Hg2GaCl [P21/m]
functional: r2SCAN+rVV10
atomic volume: 25 A^3/atom

ScNi₈Au₃ [#160]
functional: DFT (r2SCAN)
atomic volume: 13 A^3/atom

CeScI₆ [#162]
functional: r2SCAN+rVV10
atomic volume: 43 A^3/atom

La4BiSb2Te [P2/m]
functional: r2SCAN+rVV10
atomic volume: 35 A^3/atom

ordered In₀.₁₂₅Ga₀.₇₅Al₀.₁₂₅ [#38]
functional: DFT (r2SCAN)
atomic volume: 19 A^3/atom

C₁₆H₈Fe₃N₂O₈S₂ [#2]
functional: r2SCAN+rVV10
atomic volume: 12 A^3/atom

RbNa₆BiO₆ [#166]
functional: DFT (r2SCAN)
atomic volume: 15 A^3/atom

Ti₂TaSe₆ [#162]
functional: r2SCAN+rVV10
atomic volume: 22 A^3/atom

Fe2AlO4 [P4122]
functional: r2SCAN+U
atomic volume: 10 A^3/atom

InAl4Se7 [Pmn21]
functional: r2SCAN+rVV10
atomic volume: 27 A^3/atom

Ba₂Rh₅As₄ [#69]
functional: DFT (r2SCAN)
atomic volume: 20 A^3/atom

Ca2AgSb [P4/mmm]
functional: r2SCAN+rVV10
atomic volume: 26 A^3/atom

NaSc2PaO6 [R3]
functional: DFT (r2SCAN)
atomic volume: 13 A^3/atom

CaNi₄P₂ [#166]
functional: DFT (r2SCAN)
atomic volume: 14 A^3/atom

LaMgFe₂Al₇ [#55]
functional: DFT (r2SCAN)
atomic volume: 17 A^3/atom

Mg₃InGa₁₂ [#123]
functional: DFT (r2SCAN)
atomic volume: 18 A^3/atom

Ba₃In₇Ga₄ [#12]
functional: DFT (r2SCAN)
atomic volume: 27 A^3/atom

Ba₂BiCu₄O₈ [#65]
functional: r2SCAN+U
atomic volume: 14 A^3/atom

LiFeSi₂O₆ clinopyroxene [#14]
functional: r2SCAN+U
atomic volume: 10 A^3/atom
experimental value: volume 10.32 Å³/atom (100 K, diffraction)

LaAsS₃ [#11]
functional: DFT (r2SCAN)
atomic volume: 23 A^3/atom

Zr₂Mn₃Fe [#5]
functional: DFT (r2SCAN)
atomic volume: 16 A^3/atom

V₉GaGe₂ [#47]
functional: DFT (r2SCAN)
atomic volume: 13 A^3/atom

PbHg₂CdF₈ [#119]
functional: DFT (r2SCAN)
atomic volume: 15 A^3/atom

B2 NdZn
functional: DFT (r2SCAN)
atomic volume: 25 A^3/atom
experimental value: volume 24.45 Å³/atom (diffraction)